First-principles data

Compound	Symmetry	Functional	Remark	Result	lab value
B4 magnesium sulfide	-	optB88-vdW	without LO-TO splitting	highest phonon wavenumber at q = 0 (without LO–TO splitting) 337 cm⁻¹	MgS (Fm-3m): highest zone-centre phonon = 240 cm⁻¹ (infrared spectroscopy)
Na2CdSnS4	I-42m	vdW-DF-cx	-	calculated lowest direct band-gap energy E_dir 2.144 eV	-